Computed values

orthorhombic BaSe3 (Cmcm), As substituting for Se (AsSe) (5-fold site), substitution level 1/24 by DD-RSH-CAM => calculated largest energy gap near the Fermi level 1.342 eV, calculated energy gap between occupied and unoccupied states 1.342 eV, total spin moment m_s of the cell 1 μ_B, largest atomic spin magnetic moment 0.323 μ_B [experimental value: undoped BaSe3 (P-421m): band gap = 1.6 eV (powder, optical absorption edge)]
AgAuAl2O4 (C2/m) by DFT-r2SCAN => reciprocal of the direction-averaged inverse hole effective mass 0.497 m_e, E_mix (ref. AgAlO2 and AuAlO2, both P63/mmc) -17.48 meV/atom
Ba5Sr4Mg (P4/mmm), (101) surface, 8.6 Å film by BEEF-vdW (remark: doubtful: it includes the strain energy of another functional's geometry) => surface energy per unit area 0.4 J/m^2
stannite Cu2CdGeSe4 (I-42m) by TPSSh (remark: doubtful) => calculated largest energy gap near the Fermi level 0.542 eV [experimental value: band gap = 1.29 eV (α, stannite type)]
CdSiP2 (I-42d), Ru substituting for Cd, 1 in 8 by DFT-r2SCAN => unit-cell parameter a 5.647 Å, lattice parameter c 10.44 Å, average of the 4 shortest interatomic distances from the doping site 2.307 Å, lattice volume change on a per-atom basis -2.051 %
cubic AgInSn (F-43m), (110) face, 9.3 Å slab by DFT-HSE06 => vacuum work function 4.2 eV
rhombohedral Pd5Sn (R32), Au substituting for Pd (AuPd) (next to 10 Pd and 2 Sn), substitution level 1/20 by DFT-HSE06 => density of states N(E) averaged over approximately E_F ± 0.4 eV 0.413 states/eV per atom
MnFe2PdNi2, (110) thin film, t ≈ 7 Å, outermost Mn atoms replaced with Pt by DFT-PBEsol => vacuum work function 4.9 eV
orthorhombic WMoGe4 (Cmmm) by DFT-HSE06 => density of states N(E) averaged over approximately E_F ± 0.2 eV 0.085 states/eV per atom
cubic NbO (Pm-3m), Mg substituting for Nb (MgNb), substitution level 1/12 by PBEsol+DMFT => largest long-lived d-shell local moment in the paramagnetic state 0.110 μ_B, maximum equal-time d-shell moment 1.582 μ_B
monoclinic Sr2CaPt8Pd (C2/m), neutral Pt-site vacancy (VPt) (7-fold site), relative to the pure elements, supercell of 36 atoms by DFT-HSE06 (remark: doubtful: it includes the strain energy of another functional's geometry) => ΔE_f 1.9 eV
orthorhombic Sc2S3 (Fddd), (010) face, 7.7 Å slab by DFT-r2SCAN => ionisation energy 5.7 eV
tetragonal Ba4Pt4In2SnPbGe8 (I4mm) by DFT-r2SCAN (remark: doubtful: the k-mesh, or the interpolation on it, may be too coarse) => unit-cell parameter a 6.664 Å, lattice parameter c 21.36 Å
tetragonal Pd5Sn7 (I4mm), neutral O interstitial (O_i), Sn-rich limit, 36-atom supercell by SCAN (remark: doubtful: it includes the strain energy of another functional's geometry) => ΔE_f -1.6 eV
triclinic ScAl5As5Se (P1) by DFT-PBEsol => calculated band gap 0.0 eV
orthorhombic PtPdAl (Pnma), neutral Al-site vacancy (VAl), relative to the pure elements, supercell of 24 atoms by DFT-r2SCAN => ΔE_f 3.2 eV
hexagonal Ni2Si (P-62m), (10-10) face, 5.5 Å slab by MACE-MPA-0 (machine-learned potential) => surface energy per unit area 2.4 J/m^2
tetragonal YRhAl5 (P4/mmm), neutral Al-on-Y antisite (AlY), relative to the pure elements, supercell of 56 atoms by DFT-PBEsol (remark: doubtful) => ΔE_f 3.2 eV
tetragonal CdHg4Te5 (I-4m2), (100) face, 6.9 Å slab by DFT-r2SCAN => ionisation energy 5.1 eV
Ni4Cu3Al (I4/mmm), (100) surface, 5.4 Å film by SevenNet-0 (machine-learned potential) => surface energy per unit area 1.8 J/m^2
rhombohedral MgCd2ZnS4 (R3m), (11-20) face, 10.0 Å slab by BLYP (remark: doubtful: it includes the strain energy of another functional's geometry) => surface energy per unit area 0.3 J/m^2
orthorhombic La4CoBiSb (Amm2) by DFT-HSE06 => average volume per atom 30 Å^3/atom
orthorhombic TaMoSe3Te (Pmm2), neutral Mo-on-Ta antisite (MoTa) (next to 6 Se), relative to the pure elements, supercell of 24 atoms by optB88-vdW (remark: doubtful: the cell's symmetry or starting geometry may have kept it from a lower structure) => ΔE_f 0.6 eV
CaNiSi2 (P63/mmc), (11-20) surface, 7.7 Å film by DFT-PBEsol => density of states N(E) averaged over approximately E_F ± 0.2 eV 0.421 states/eV per atom
hexagonal LaPtAs (P63/mmc), Ge substituting for As (GeAs), substitution level 1/12 by DFT-r2SCAN => substitutional energy 0.7 eV
cubic Cd4TeSe3 (P-43m) by BLYP => reciprocal of the direction-averaged inverse hole effective mass 0.098 m_e, highest zone-center phonon frequency of the computed cell 161.9 1/cm, E_mix (ref. CdSe and CdTe, both F-43m) 11.66 meV/atom
tetragonal HfPtPd2 (P4/mmm), neutral Hf-on-Pt antisite (HfPt), cell size N_atoms = 32 by DFT-r2SCAN (remark: doubtful: the average over energy may be far from the value at the Fermi level itself, and can even change the other way) => density of states N(E) averaged over approximately E_F ± 0.4 eV 0.330 states/eV per atom
trigonal Sc2HfIr2 (P-3m1), (11-20) face, 4.5 Å slab by vdW-DF3-opt2 => calculated band gap 0.0 eV
hexagonal WMo4N5 (P-6m2) by SOGGA => density of states N(E) averaged over approximately E_F ± 0.4 eV 0.563 states/eV per atom
CuAgAl2S2Te2 (P1) by WC => average volume per atom 24 Å^3/atom
monoclinic Cu2C2N2SeS (Cm) by DFT-HSE06 => calculated band gap 3.3 eV
tetragonal SrBe2P2 (I4/mmm) by DFT-HSE06 => formation energy -0.8 eV per atom